{"compound": "Ga2Mn2YC", "space_group": "P4/mmm", "method": "MACE-MPA-0 (machine-learned potential)", "bulk modulus [GPa]": 120}
{"compound": "TiYN2", "space_group": "R-3m", "method": "PET-MAD-S 1.6 (machine-learned potential)", "elastic constant C44 [GPa]": 162.2, "Poisson's ratio (Hill average)": 0.199, "longitudinal speed of sound in a polycrystal [km/s]": 8.255, "transverse speed of sound in a polycrystal [km/s]": 5.059, "elastic Debye temperature [K]": 729.5}
{"compound": "Ni5AuAg2", "space_group": "Fmm2", "method": "AM05", "remark": "doubtful: it includes the strain energy of another functional's geometry", "energy of mixing from Au3Ag and Ni3Ag in the Pmm2 structure [meV/atom]": 8.663}
{"compound": "Cu3Au-type Ir3Ti", "experiment": "volume 14.21 Å³/atom (diffraction)", "method": "PBEsol", "volume [Å³ per atom]": 14.1}
{"compound": "RhAuSe2", "space_group": "R-3m", "method": "N12", "theoretical smallest direct gap [eV]": 0.939}
{"compound": "NaAgLiSb", "space_group": "P63mc", "method": "r2SCAN", "volume [Å³ per atom]": 22.0}
{"compound": "ZnPbCs2F6", "space_group": "Fm-3m", "method": "r2SCAN", "lowest optical phonon at the zone centre (negative if imaginary) [cm⁻¹]": 72.11, "mean electronic relative permittivity": 2.732, "long-wavelength refractive index (mean over directions)": 1.653, "birefringence (extraordinary less ordinary index)": 0.000}
{"compound": "Pd4Nb", "space_group": "I4/m", "system": "(001) plane strained biaxially by -1.5%, remaining dimensions unchanged", "method": "r2SCAN", "theoretical band gap [eV]": 0.00}
{"compound": "IrTiZr", "space_group": "Imma", "method": "HSE06", "remark": "doubtful: it includes the strain energy of another functional's geometry", "formation energy [eV per atom]": -0.89}
{"compound": "AlGa3Se4", "space_group": "C2", "method": "PBEsol", "theoretical band gap [eV]": 0.93}
{"compound": "In3NAs2", "space_group": "P3m1", "system": "(10-10) biaxial strain, ε = -1%", "method": "PET-MAD-S 1.6 (machine-learned potential)", "lowest optical phonon at the zone centre (negative if imaginary) [cm⁻¹]": 34.61}
{"compound": "HfSe", "space_group": "I41md", "method": "HSE06", "volume [Å³ per atom]": 19.0}